CaF2 (space group I4/mmm), neutral Ca vacancy, under +1% of biaxial strain in the (001) plane, 24-atom cell
functional: DFT (PBE)
average displacement of first-nearest-neighbor atoms away from the defect site: 0.188 Å
largest displacement of a host atom: 0.188 Å

triclinic PdPtGe (space group #1), neutral Pt antisite on the Pd site (site 1 of 3), 27-atom host supercell
functional: r2SCAN meta-GGA
average displacement of first-nearest-neighbor atoms away from the defect site: -0.014 Å
largest displacement of a host atom: 0.103 Å

Zr2CS MAX phase (space group #194), Cl replacing S, x_Cl = 12.5%
functional: vdW-DF-cx
D(E) averaged from about 0.4 eV below to about 0.4 eV above EF: 0.246 states/eV per atom

LiCuClBr (space group P3m1)
functional: HSE06 hybrid DFT
computed direct band gap: 3.183 eV

NaInS2 (space group R-3m)
functional: DFT-LDA
remark: doubtful
hole effective mass (harmonic mean over directions): 0.723 m_0

Ga2SeS (space group P3m1), sheet, 2 layers
functional: HSE06@PBE
computed E_gap: 2.48 eV

rhombohedral ordered InP0.5As0.5 (space group #160), neutral As antisite on the In site (next to 4 As), 32-atom host supercell
functional: DFT (PBEsol)
average displacement of first-nearest-neighbor atoms away from the defect site: -0.020 Å
largest displacement of a host atom: 0.025 Å

δ-GaSe, 2D sheet, 3L
functional: HSE06@PBE
computed direct band gap: 1.972 eV
lab value: GaSe (P63mc): band gap = 3.5 eV (film, 1 layer, 77 K, scanning tunnelling spectroscopy)

hexagonal Cu3Sn (space group #194)
functional: DFT (PBE)
ΔEf: 0.00 eV/atom
lab value: Cu3Sn (orthorhombic Cu3Ti type, Pmmn): formation enthalpy = -32.8 kJ/mol

NbZn3, slab model of the (111) surface, approximately 9 Å thick
functional: r2SCAN meta-GGA
electron work function: 4.26 eV

rhombohedral Sb2Se3
functional: PBE+D3(BJ)
volume per atom: 26.1 Å³ per atom
lab value: Sb2Se3 (Pnma): volume = 27.09 Å³/atom (diffraction)

RbKCl2 (space group R-3m)
functional: PBE0@PBE
computed E_gap: 7.21 eV

trigonal GaAl2As2Sb(11-20) surface (space group #156), 6.2 Å thick film
functional: DFT (PBEsol)
electron affinity: 4.99 eV

4H-ZnS(11-20) surface, 3.8 Å thick film
functional: DFT (PBE)
average distance from each atom to its closest neighbor: 2.264 Å
film thickness t from the outermost nuclear positions: 2.236 Å
shortest nearest-neighbor distance: 2.264 Å

Sr2TiSnO6 (space group I4/m)
functional: DFT (PBEsol)
computed E_gap: 3.05 eV

TaW2Si6 (space group C2/m), neutral Si vacancy (next to 5 Si, 3 Ta and 2 W), 27-atom cell
functional: DFT (PBEsol)
D(E) averaged from about 0.4 eV below to about 0.4 eV above EF: 0.345 states/eV per atom

cubic PdAu(110) surface (space group #221), 9.1 Å thick film
functional: rev-vdW-DF2
electron work function: 5.58 eV

SnSe, slab model of the (001) surface, around 12 angstroms thick, outermost selenium swapped out for tellurium
functional: r2SCAN+rVV10
remark: doubtful
electron work function: 3.75 eV

rhombohedral ordered In0.5Ga0.5O (space group #160), 2D sheet, 3L
functional: DFT-LDA
remark: doubtful
electron affinity: 5.64 eV

AlGa2As3 (space group I-4m2), neutral Al-on-Ga antisite, 54-atom cell
functional: r2SCAN meta-GGA
computed max. energy gap near EF: 1.112 eV
computed gap between the highest occupied and lowest unoccupied levels: 1.112 eV

trigonal In2AlPAs2 (space group #156), neutral native Al interstitial, 24-atom host supercell
functional: DFT (PBEsol)
computed gap between the highest occupied and lowest unoccupied levels: 0.000 eV

rhombohedral ScGaAlInO6 (space group #146)
functional: SevenNet-0 (machine-learned potential)
ΔEf: -2.42 eV/atom

monoclinic NiFe(100) surface (space group #12), 12.4 Å thick film
functional: SevenNet-0 (machine-learned potential)
E_surf: 1.76 J m⁻²

dolomite CaMgC2O6, neutral Mg vacancy, 40-atom host supercell
functional: PBE+D3(BJ)
total magnetization of the cell: 2 μ_B
highest spin moment of any atom: 0.159 μ_B

CrB-type CaSi (space group Cmcm), (001) surface, 3.9 Å film
functional: r2SCAN+D3(BJ)
remark: doubtful: it includes the strain energy of another functional's geometry
E_surf: 1.04 J m⁻²

Ti2PtNiSi2 (space group Pmn21), neutral Pt vacancy, 24-atom cell, from the pure elements
functional: PET-OMAD-S (machine-learned potential)
formation energy E_f: 2.87 eV

alpha-LiAlO2 (space group R-3m)
functional: HSE06@PBE
computed max. energy gap near EF: 8.724 eV
computed gap between the highest occupied and lowest unoccupied levels: 8.724 eV

Mg2AlN2I (space group I-4m2), neutral Mg-on-Al antisite, 30-atom cell
functional: r2SCAN meta-GGA
average displacement of first-nearest-neighbor atoms away from the defect site: 0.181 Å
largest displacement of a host atom: 0.184 Å

rhombohedral Ti4C3N (space group #166)
functional: DFT (PBE)
D(E) averaged from about 0.2 eV below to about 0.2 eV above EF: 0.203 states/eV per atom

MoSTe, P replacing S in a sheet, x_P = 8.33%
functional: HSE06 hybrid DFT
remark: doubtful
electron affinity: 4.10 eV

trigonal InGaNAs(11-20) surface (space group #156), 7.5 Å thick film
functional: DFT (PBEsol)
average distance from each atom to its closest neighbor: 2.072 Å
film thickness t from the outermost nuclear positions: 6.782 Å
shortest nearest-neighbor distance: 1.838 Å

AuIn2, slab model of the (111) surface, around 11 angstroms thick, outermost indium swapped out for aluminum
functional: r2SCAN meta-GGA
D(E) averaged from about 0.2 eV below to about 0.2 eV above EF: 0.389 states/eV per atom